formula & symmetry & system & observed & functional & result \\
\hline
GaAlP2 & P3m1 & - & - & DFT (r2SCAN) & cell volume per atom 20.6 Å³/atom \\
γ-TiAl & - & pressurized to 8 GPa & - & DFT-LDA & minimum optical phonon frequency ω_min at the Γ point (imaginary modes negative) 295.9 1/cm \\
NaHg2 & Fd-3m & - & - & DFT (PBEsol) & N(E) within ~0.2 eV of E_F 0.366 states/eV per atom \\
zinc-blende AlP & - & - & band gap 2.5 eV & DFT-LDA & theoretical energy gap 1.43 eV \\
zinc-blende InAs & F-43m & - & a = 6.036 Å (zincblende), density 5.66 g/cm³ (sphalerite) & DFT (PBEsol) & lattice parameter a 6.093 Å; calculated density 5.572 g cm⁻³; nearest-neighbor distance averaged over all atoms 2.638 Å; As–neighbour distance averaged over the 4 closest atoms 2.638 Å \\
MgZnO2 & P-4m2 & -2% equibiaxial strain in (100) & Mg0.5Zn0.5O (alloy): band gap 4.5 eV (film, metastable solid solution) & PBE0@PBE & theoretical energy gap 4.49 eV \\
GaAlN2 & R3m & pressurized to 1.5 GPa & - & DFT (PBEsol) & theoretical direct gap E_g,dir 2.718 eV \\
CoTi3 & P4/mmm & - & - & DFT (PBEsol) & N(E) within ~0.2 eV of E_F 1.213 states/eV per atom; avg. Fermi velocity v_F 2.277 10⁵ m/s; spin polarisation in the vicinity of the Fermi level -4.99 %; G_VRH 56.53 GPa; modulus of elasticity (Hill average) 150.0 GPa; C11 227.2 GPa \\
B11 ZrAg & - & pressurized to 12 GPa & - & DFT (PBEsol) & ρλ figure of merit for basal-plane transport 10.83 10⁻¹⁶ Ω m²; ρλ figure of merit for c-axis transport 14.39 10⁻¹⁶ Ω m² \\
NaMgAs & P4/nmm & - & - & DFT (PBEsol) & minimum optical phonon frequency ω_min at the Γ point (imaginary modes negative) 89.51 1/cm; κ_l,avg (300 K) 2.523 W/(m·K); κ_L along the c axis at 300 K 1.587 W/(m·K) \\
Be2C & Fm-3m & at 10 GPa & Be2C (Fm-3m) at ambient pressure: volume 6.77 Å³/atom (diffraction) & PET-OMAD-S (machine-learned potential) & cell volume per atom 6.4 Å³/atom \\
cubic LuH2 & - & - & volume 10.62 Å³/atom (diffraction) & PET-OMat-S (machine-learned potential) & cell volume per atom 10.5 Å³/atom \\
gahnite (ZnAl2O4) & - & - & - & rigid-ion Morse (force field) & longitudinal sound speed in the polycrystalline material 8.585 km/s; polycrystalline shear wave velocity 4.325 km/s; Debye temperature from elastic constants 686.1 K \\
HfTi3C4 & P4/mmm & - & - & DFT (r2SCAN) & enthalpy of formation -1.02 eV per atom \\
fluorite-type LaH2 & Fm-3m & - & - & DFT-LDA & N(E) within ~0.2 eV of E_F 0.323 states/eV per atom; avg. Fermi velocity v_F 5.013 10⁵ m/s \\
Ti2CSn & P63/mmc & on the lattice of Ti2CGe & - & DFT (PBEsol) & nearest-neighbor distance averaged over all atoms 2.244 Å; average nearest-neighbor distance at the 12-coordinate Sn site 2.912 Å \\
VAlN2 & P-4m2 & - & - & DFT (PBEsol) & bulk modulus B_0 177 GPa \\
Ag & Fm-3m & at 15 GPa & Ag (Fm-3m) at ambient pressure: volume 16.87 Å³/atom (diffraction) & SCC-DFTB (tight binding) & cell volume per atom 17.1 Å³/atom \\
HfSiSe4 & I41/amd & - & - & DFT (PBEsol) & minimum optical phonon frequency ω_min at the Γ point (imaginary modes negative) -41.20 1/cm \\
wurtzite ZnTe & - & - & ZnTe (P63mc): band gap 2.3 eV (nanostructure, micro-photoluminescence of single nanowires at room temperature) & HSE06@PBE & theoretical energy gap 2.23 eV \\
TaWMoRu & F-43m & - & - & DFT (r2SCAN) & N(E) within ~0.2 eV of E_F 0.693 states/eV per atom; avg. Fermi velocity v_F 4.201 10⁵ m/s \\
rock-salt CdS & Fm-3m & - & - & PET-MAD-S 1.6 (machine-learned potential) & E − E_ZB 72.64 meV atom⁻¹ \\
β-cristobalite SiO2 & I-42d & - & SiO2 (amorphous): formation enthalpy -903.49 kJ/mol (298.15 K) & revPBE & enthalpy of formation -2.49 eV per atom \\
NaNCO & R3m & - & - & DFT (PBEsol) & directionally averaged hole effective mass (harmonic mean) 2.442 m₀; C11 35.12 GPa; C12 13.10 GPa; C13 20.40 GPa; C33 90.75 GPa \\
Ba & Im-3m & at 3 GPa & Ba (bcc, Im-3m) at ambient pressure: band gap 0 eV (a metal, no gap) & DFT (r2SCAN) & theoretical energy gap 0.00 eV \\
β-brass (CuZn) & Pm-3m & - & shear modulus 36.9 GPa (298 K, Hill average of single-crystal elastic constants, ultrasonic), C11 129.1 GPa (bcc, single crystal, ordered), C12 109.7 GPa (298 K, adiabatic); CuZn (bcc): Young's modulus 98.067 GPa (polycrystal) & DFT (PBE) & N(E) within ~0.2 eV of E_F 0.253 states/eV per atom; avg. Fermi velocity v_F 13.45 10⁵ m/s; G_VRH 32.96 GPa; modulus of elasticity (Hill average) 90.16 GPa; C11 121.8 GPa; C12 109.8 GPa \\
MoCoCu2 & P4mm & using the TiCoCu2 cell parameters & - & DFT-LDA & magnetic moment per atom 0.00 Bohr magnetons per atom \\
HfTa3C4 & P4/mmm & - & - & DFT (PBEsol) & N(E) within ~0.2 eV of E_F 0.308 states/eV per atom; G_VRH 219.6 GPa; modulus of elasticity (Hill average) 536.2 GPa; C11 594.6 GPa; C12 230.7 GPa; C13 135.2 GPa \\
zinc-blende InP & F-43m & +0.75% biaxial strain in the (001) plane & unstrained InP (F-43m): volume 25.41 Å³/atom (diffraction) & vdW-DF-C09 & cell volume per atom 26.1 Å³/atom \\
L10 AuCu & - & - & volume 14.39 Å³/atom (diffraction) & DFT (PBEsol) & cell volume per atom 14.2 Å³/atom \\
hcp Cd & - & - & - & DFT (PBE) & N(E) within ~0.4 eV of E_F 0.285 states/eV per atom \\
L12 LaPd3 & Pm-3m & -1.2% biaxial strain in the (001) plane & - & PET-OMAD-S (machine-learned potential) & minimum optical phonon frequency ω_min at the Γ point (imaginary modes negative) 86.97 1/cm \\